Task: estimate the GFN1-xTB (tight binding) result for ordered W₀.₇₅Mo₀.₂₅Se₂ (Pmm2).
Answer: hole effective mass (harmonic mean over directions) 0.761 m0

Task: estimate the DFT (LDA) result for ordered Sc₀.₂₅Ga₀.₂₅Al₀.₅N (P-42m) (+1.5% shear deformation between [001] and [100]) (remark: doubtful).
Answer: hole effective mass (harmonic mean over directions) 2.408 m0

Q: What does PBE+D3(BJ) give for ordered Cs₀.₅Rb₀.₅PbI₃ (P4/mmm)?
A: The hole effective mass (harmonic mean over directions) is 0.118 m0.

Q: What does rev-vdW-DF2 give for CdGeSb₂Se₅ (P3m1) (-0.5% equibiaxial strain in (0001)) (remark: doubtful: the gap is so narrow that the bands may be inverted)?
A: The hole effective mass (harmonic mean over directions) is 0.374 m0.

Task: estimate the DFT (r2SCAN) result for CdGa₂S₄ (Fd-3m) (uniaxial strain ε = +1.2% along [001]) (remark: doubtful).
Answer: hole effective mass (harmonic mean over directions) 0.700 m0
In the lab, unstrained CdGa2S4 (I-4) shows a hole mass of 0.59 m_e (single crystal, 10 K, analysis of measured exciton spectra).

Q: What does DFT (PBEsol) give for GaAlO₃ (R3) (+2% equibiaxial strain in (0001))?
A: The hole effective mass (harmonic mean over directions) is 1.606 m0, the strain energy is 11.06 meV/atom and the average in-plane stress (tensile positive) is 9.294 GPa.

Q: What does PBEsol+D3(BJ) give for ordered AlSe₀.₅S₀.₅ (P-6m2) (+1.5% equibiaxial strain in (0001))?
A: The hole effective mass (harmonic mean over directions) is 0.418 m0, the strain energy is 3.607 meV/atom and the average in-plane stress (tensile positive) is 1.834 GPa.

Task: estimate the DFT (PBEsol) result for a sheet of WSeTe (-1% uniaxial strain in its plane, at right angles to a shortest lattice vector).
Answer: hole effective mass (harmonic mean over directions) 0.454 m0, strain energy 1.248 meV/atom and 2D uniaxial stress σ (positive in tension) -1.133 N/m

Q: What does DFT (LDA) give for GeSi₆ (R3m)?
A: The hole effective mass (harmonic mean over directions) is 0.203 m0.

Task: estimate the PBE+D3(BJ) result for NbS₂Cl₂ (C2/m) (remark: doubtful).
Answer: hole effective mass (harmonic mean over directions) 2.129 m0

Q: What does DFT (PBE) give for SiC (P3m1) (-3% equibiaxial strain in (10-10))?
A: The hole effective mass (harmonic mean over directions) is 0.564 m0, the strain energy is 34.82 meV/atom and the average in-plane stress (tensile positive) is -17.67 GPa.
When unstrained SiC (phase not stated) is measured, the hole mass is 1 m_e (mean value).

Q: What does DFT (PBE) give for ordered Mg₂Ge₀.₅Si₀.₅O₄ (P3m1)?
A: The hole effective mass (harmonic mean over directions) is 3.443 m0.

Q: What does DFT (PBE) give for YSc₂Ga₂N₅ (R3m)?
A: The hole effective mass (harmonic mean over directions) is 0.665 m0.

Task: estimate the DFT (PBE) result for Pb₃ZrTi₂O₉ (P4mm).
Answer: hole effective mass (harmonic mean over directions) 0.607 m0

Task: estimate the DFT (PBE) result for ordered Sc₀.₅Ga₀.₅N (P3m1).
Answer: hole effective mass (harmonic mean over directions) 2.371 m0

Q: What does DFT (r2SCAN) give for CdGeSTe (R3m)?
A: The hole effective mass (harmonic mean over directions) is 0.422 m0.

Q: What does DFT (LDA) give for Bi₂ScAlO₆ (P-6m2)?
A: The hole effective mass (harmonic mean over directions) is 1.414 m0.

Task: estimate the DFT (PBEsol) result for cadmoindite (CdIn₂S₄) (at the lattice parameters of MgIn₂S₄).
Answer: hole effective mass (harmonic mean over directions) 0.906 m0
In experiments on unstrained CdIn2S4 (Fd-3m), the hole mass is 0.3 m_e.

Task: estimate the rev-vdW-DF2 result for SnGe3Se4 (Pm) (+1% uniaxial strain along [100]) (remark: doubtful).
Answer: hole effective mass (harmonic mean over directions) 0.349 m0

Q: What does PBE+rVV10L give for a two-dimensional structure of Bi₂Te₂Se (in-plane ε_xx = ε_yy = +1.5%)?
A: The hole effective mass (harmonic mean over directions) is 0.647 m0, the strain energy is 3.216 meV/atom and the mean in-plane 2D stress (positive = tensile) is 1.064 N/m.

Q: What does PBEsol+D3(BJ) give for ordered Cd₀.₂₅Zn₀.₇₅S₀.₈₇₅Se₀.₁₂₅ (Cm)?
A: The hole effective mass (harmonic mean over directions) is 0.467 m0.

Q: What does GLLB-SC give for GeSi3C4 (P3m1)?
A: The hole effective mass (harmonic mean over directions) is 0.667 m0.

Q: What does rev-vdW-DF2 give for ordered Mo₀.₅W₀.₅S₂ (P-6m2) (+1.6% equibiaxial strain in (0001))?
A: The hole effective mass (harmonic mean over directions) is 0.670 m0, the strain energy is 7.546 meV/atom and the average in-plane stress (tensile positive) is 4.291 GPa.

Q: What does DFT (PBEsol) give for tetragonal CaTiO3 (I4/mcm) (-2% uniaxial strain along [110])?
A: The hole effective mass (harmonic mean over directions) is 0.654 m0.

Task: estimate the rev-vdW-DF2 result for a two-dimensional structure of ordered GeSe₀.₅Te₀.₅ (in-plane ε_xx = ε_yy = +3%).
Answer: hole effective mass (harmonic mean over directions) 0.305 m0, strain energy 12.32 meV/atom and mean in-plane 2D stress (positive = tensile) 2.876 N/m

Q: What does MS2 give for Ba₂BiNbO₆ (Pmm2) (remark: doubtful)?
A: The hole effective mass (harmonic mean over directions) is 0.976 m0.

Task: estimate the DFT (LDA) result for a sheet of WO2.
Answer: hole effective mass (harmonic mean over directions) 0.753 m0 and average in-plane Young's modulus Y_2D 250.0 N/m

Task: estimate the DFT (LDA) result for CdTiO2Cl2 (Pmm2) (remark: doubtful).
Answer: hole effective mass (harmonic mean over directions) 1.258 m0

Q: What does DFT (PBE) give for LaLuAl2O6 (Pmma) (-1.2% biaxial strain in the (010) plane)?
A: The hole effective mass (harmonic mean over directions) is 1.450 m0, the strain energy is 4.369 meV/atom and the average in-plane stress (tensile positive) is -5.273 GPa.

Task: estimate the DFT (r2SCAN) result for ordered Sn₀.₅Si₀.₅O₂ (C2) (remark: doubtful).
Answer: hole effective mass (harmonic mean over directions) 6.668 m0

Q: What does DFT (LDA) give for ordered Mg₀.₅Zn₀.₅SiN₂ (P2₁) (-4.5% uniaxial deformation along [001], cell otherwise fixed) (remark: doubtful)?
A: The hole effective mass (harmonic mean over directions) is 1.353 m0.

Task: estimate the DFT (PBEsol) result for Li₇SbO₆ (R3) (+1.2% shear deformation between [1-100] and [11-20]) (remark: doubtful).
Answer: hole effective mass (harmonic mean over directions) 4.481 m0